Simulation summary

crystal  symmetry  case  functional  remark  result  observed
trigonal Ge₂VSbTe₅  P3m1  -2.25% (0001) biaxial strain  SCAN  -  D(E) averaged from about 0.2 eV below to about 0.2 eV above EF 0.357 states/eV per atom; spin polarization ratio near the Fermi energy 81.40 %; largest atomic spin magnetic moment 2.352 Bohr magnetons  -
hexagonal LaAg₂  P6/mmm  in the unit cell of LaCu₂  DFT-PBEsol  -  D(E) averaged from about 0.2 eV below to about 0.2 eV above EF 0.584 states/eV per atom; Fermi velocity averaged over the Fermi surface 5.638 10⁵ m/s  -
orthorhombic cesium lead bromide  Pnma  -1.2% (001) biaxial strain  PET-OMAD-S (machine-learned potential)  -  average volume per atom 36.1 Å³ per atom  unstrained CsPbBr3 (Pnma): volume 39.83 Å³/atom (diffraction)
FeCl2  P42/mnm  -1.6% biaxial strain in the (001) plane  DFT-PBE  not the ground state  cell parameter a 5.850 angstrom; unit-cell parameter c 3.630 angstrom; mass per unit volume 3.389 g/cc; average distance from each atom to its closest neighbor 2.452 angstrom; minimum distance from Cl to its nearest neighbors 2.452 angstrom; distance from chlorine to the furthest atom in its first coordination sphere 2.488 angstrom  unstrained FeCl2 (lawrencite, R-3m): density 3.16 g/cm³ (specific gravity)
hexagonal ordered Cs₀.₅Rb₀.₅MgI₃  P6̄m2  -  DFT (LDA)  -  average volume per atom 37.8 Å³ per atom  -
tetragonal WTeS₆  P4/mmm  -  PET-MAD-S 1.6 (machine-learned potential)  -  G_VRH 18.99 GPa; Young's modulus (Voigt–Reuss–Hill average) 50.92 GPa; C11 181.1 GPa; C12 18.83 GPa; C13 10.04 GPa; C33 79.08 GPa  -
Re2S3Se  P3m1  -  optB88-vdW  -  E_f -0.39 eV per atom  -
orthorhombic lead titanate  Amm2  -3% (100) biaxial strain  optB88-vdW  -  computed VBM–CBM gap 2.04 eV  -
KScNb2O6  P4/mmm  -  AM05  -  computed VBM–CBM gap 0.00 eV  -
orthorhombic Na₂EuIn₄  Cmcm  -  PBE+U  -  cell parameter a 19.43 angstrom; b-axis lattice constant 7.090 angstrom; unit-cell parameter c 6.093 angstrom  -
tetragonal Th₃Si₂  P4/mbm  in the unit cell of Th₃Ge₂  DFT (LDA)  -  D(E) averaged from about 0.2 eV below to about 0.2 eV above EF 0.872 states/eV per atom  -
hexagonal SrIn₂P₂  P6₃/mmc  uniaxial [0001] strain of +3%  DFT-PBEsol  -  cell parameter a 4.068 angstrom; unit-cell parameter c 18.28 angstrom; mass per unit volume 4.809 g/cc; average distance from each atom to its closest neighbor 2.714 angstrom; minimum distance from Sr to its nearest neighbors 3.077 angstrom; distance from strontium to the furthest atom in its first coordination sphere 3.077 angstrom  unstrained SrIn2P2 (hexagonal layered, P63/mmc): a = 4.095, c = 17.812 Å (single crystal, quoted from earlier crystal growth work)